Task: estimate the r2SCAN result for tetragonal Th₂In in I4/mcm.
Answer: volume 31 Å³/atom

Task: estimate the r2SCAN result for tetragonal LaFeGe₃ in I4mm.
Answer: largest atomic moment 1.71 μB, magnetisation 0.14 T, size of the spin polarisation at Fermi level 6 % and lead of parallel spins over the best other order 47 meV per magnetic atom

Q: What does r2SCAN+U give for trigonal Ac₂NiMnO₆ in P-3m1 (remark: the magnetic order is undecided)?
A: The largest atomic moment is 2.76 μB, the magnetisation is 0.03 T and the lead of parallel spins over the best other order is 0.0 meV per magnetic atom.

Task: estimate the r2SCAN+U result for ZnV2O6 in I4122 (no spin).
Answer: density 1.37 g/cm³
Experiment gives ZnV2O6 (C2) a density of 4.38 g/cm³ (single crystal, X-ray density).

Q: What does PBE give for Gd2MgCu in Fm-3m?
A: The formation energy is -0.1 eV/atom.

Q: What does r2SCAN+rVV10 give for rhombohedral Mg₂TiO₃(TeO₃) in R-3?
A: The formation energy is -2.6 eV/atom.

Q: What does r2SCAN give for orthorhombic rhenium dioxide (ReO₂) in Pbcn (no spin)?
A: The density is 11.66 g/cm³, the cohesive energy is 6.04 eV/atom and the states at Fermi level is 0.286 per eV per atom.
In the lab, ReO2 (orthorhombic, Pbcn) shows a density of 11.4 g/cm³ (high-temperature form).

Task: estimate the PBE result for tetragonal Cu₂MoSe₄ in I-42m.
Answer: volume 27 Å³/atom

Q: What does r2SCAN+rVV10 give for ThCr2Si2-type BaRu2As2 in I4/mmm?
A: The magnetic moment is 0.0 μB/atom.

Q: What does r2SCAN+U give for rhombohedral Ba₃Mn₂MoO₉ in R3m?
A: The magnetic moment is 0.0 μB/atom.

Q: What does r2SCAN give for orthorhombic Tb₂SnS₅ in Pbam?
A: The formation energy is -1.7 eV/atom.

Q: What does r2SCAN give for trigonal PaV₂O₆ in P-31m (remark: the magnetic order is undecided)?
A: The largest atomic moment is 1.14 μB, the magnetisation is 0.33 T, the size of the spin polarisation at Fermi level is 100 % and the lead of parallel spins over the best other order is 2.5 meV per magnetic atom.

Q: What does HSE06 give for orthorhombic RbCu₂I₃ in Cmcm?
A: The computed least direct gap is 3.55 eV.

Task: estimate the r2SCAN+D4 result for α-BiBr in C2/m.
Answer: density 6.77 g/cm³ and energy above competing phases 13 meV/atom

Task: estimate the PBE result for orthorhombic Y₃Ir₂Pt₂Ga₄ in Immm.
Answer: formation energy -0.9 eV/atom

Q: What does LDA give for rhombohedral yttrium oxide (Y₂O₃) in R-3c (compare: structure)?
A: The volume in LDA is 13.91 Å³ per atom and the formation energy in LDA is -3.881 eV per atom.
Measurements on Y2O3 (Ia-3) find a volume of 14.87 Å³/atom (diffraction) and a formation enthalpy of -440 kcal/mol, or -3.82 eV/atom (298 K).

Q: What does r2SCAN give for triclinic Co₅H in P-1?
A: The largest atomic moment is 1.80 μB, the magnetisation is 1.82 T, the size of the spin polarisation at Fermi level is 62 % and the lead of parallel spins over the best other order is 129 meV per magnetic atom.

Q: What does r2SCAN give for hexagonal Rh₂PbBi in P-6m2?
A: The density is 12.42 g/cm³, the cohesive energy is 4.17 eV/atom and the states at Fermi level is 0.46 per eV per atom.

Task: estimate the r2SCAN+U result for trigonal K₂Ni₂F₉ in P-3m1.
Answer: largest atomic moment 0.66 μB, magnetisation 0.06 T and lead of parallel spins over the best other order 1 meV per magnetic atom

Task: estimate the r2SCAN+rVV10 result for trirutile LiV₂F₆.
Answer: magnetic moment 0.6 μB/atom

Task: estimate the r2SCAN result for TiOF2 in I41.
Answer: density 2.27 g/cm³, energy above competing phases 135 meV/atom and cohesive energy 5.75 eV/atom
Experimentally, TiOF2 (cubic, Pm-3m) has a density of 3.09 g/cm³ (X-ray diffraction).

Task: estimate the r2SCAN result for WMoC in Pmn21.
Answer: shear modulus 167 GPa and Young's modulus 428 GPa

Q: What does r2SCAN give for monoclinic Na₂RuTaO₆ in P2₁/c?
A: The density is 6.30 g/cm³, the energy above competing phases is 20 meV/atom and the cohesive energy is 5.47 eV/atom.

Q: What does r2SCAN+rVV10 give for orthorhombic Cs₂AuTlGe₄ in Pmmn?
A: The density is 5.87 g/cm³, the energy above competing phases is 97 meV/atom and the cohesive energy is 3.14 eV/atom.

Q: What does r2SCAN give for hexagonal YNi₄Zn in P-6m2?
A: The magnetic moment is 0.0 μB/atom.

Task: estimate the PBE result for cubic magnesium fluoride (MgF₂) in Fd-3m.
Answer: density 1.26 g/cm³, energy above competing phases 134 meV/atom and cohesive energy 4.66 eV/atom
When MgF2 (P42/mnm) is measured, the density is 3.14 g/cm³ (293 K) and the cohesive energy is 5.08 eV per atom.

Task: estimate the r2SCAN+rVV10 result for tetragonal CuBS₂ in I-42d.
Answer: density 4.13 g/cm³, energy above competing phases -23 meV/atom and cohesive energy 4.60 eV/atom

Q: What does r2SCAN give for hexagonal PaUTi in P-6m2?
A: The formation energy is 0.0 eV/atom.

Q: What does PBE give for monoclinic Li₇CuO₃(O₂)₄ in Cm?
A: The formation energy is -1.1 eV/atom.

Task: estimate the PBE result for orthorhombic Li₂Y₃Al₉ in Immm.
Answer: density 3.22 g/cm³, energy above competing phases 36 meV/atom, cohesive energy 3.71 eV/atom and states at Fermi level 0.45 per eV per atom

Q: What does HSE06 give for orthorhombic TlGaO₂ in Ima2?
A: The computed band gap is 3.2 eV.

Task: estimate the r2SCAN result for monoclinic FeNiSi₂ in P2₁.
Answer: formation energy -0.4 eV/atom